Calculated properties

| compound | space group | system | functional | result | lab value |
|---|---|---|---|---|---|
| SrAg<sub>2</sub>Au<sub>4</sub> | I4/mmm | - | DFT-r2SCAN | density 12.74 g/cm^3; decomposition energy (negative if stable) 4 meV atom⁻¹; cohesive energy of the solid 3.42 eV atom⁻¹; density of states at the Fermi level 0.33 per eV per atom | - |
| Sc<sub>3</sub>IrO | Cmcm | - | the Boltzmann equation for a metal (r²SCAN, scaled by Ziman's formula, with PBEsol's spin-orbit correction) | phonon-limited resistivity at 77 K from the Ziman formula (r2SCAN, including any spin-orbit correction) 14.53 μΩ·cm | - |
| CaMnGeO4 | Pnma | - | r²SCAN+U | computed minimum direct energy gap 2.46 eV | - |
| Co3(P2O7)2 | P21/c | - | r²SCAN+U | bulk elastic modulus 67 GPa | - |
| Tl2MnSnSe4 | I-42m | (100) surface | DFT-r2SCAN | surface formation energy 0.20 J/m^2 | - |
| Zn<sub>3</sub>Sn<sub>2</sub>O<sub>7</sub> | Cmc2<sub>1</sub> | - | DFT-r2SCAN | total magnetic moment per atom 0.00 Bohr magnetons per atom | - |
| Li3NbS4 | P-43m | - | DFT-r2SCAN | modulus of rigidity (G) 7 GPa; elastic modulus (E) 17 GPa | - |
| niningerite (MgS) | - | - | Boltzmann equation in r²SCAN | off-diagonal share of the lattice thermal conductivity at 300 K from r2SCAN Boltzmann transport 1.20 %; ratio of largest to smallest principal lattice thermal conductivity at 300 K from the phonon Boltzmann equation at the r²SCAN level 1.00; lowest principal lattice thermal conductivity at 300 K from the phonon Boltzmann equation with r2SCAN force constants 16.96 W/mK; r2SCAN average phonon linewidth-to-frequency ratio at 300 K 1.3 %; average lattice thermal conductivity at 300 K from the Boltzmann transport equation with r2SCAN 16.96 W/mK | - |
| Bi<sub>4</sub>SeS<sub>2</sub> | R-3m | - | DFT (LDA) | modulus of rigidity (G) 21 GPa; elastic modulus (E) 56 GPa | - |
| cubic BaZrO<sub>3</sub> | Pm-3m | - | HSEsol | cell volume per atom 14.4 A^3/atom | volume = 14.73 Å³/atom (diffraction) |
| HfAl<sub>4</sub>C<sub>4</sub> | P-3m1 | - | Ziman's formula (on r²SCAN's electron-phonon coupling, with PBEsol's spin-orbit correction) | temperature coefficient of resistivity (TCR) due to electron-phonon scattering at 300 K 0.466 % per K | - |
| KMgBi | P4/nmm | - | r²SCAN+rVV10 | ΔH<sub>f</sub> -0.62 eV atom⁻¹ | - |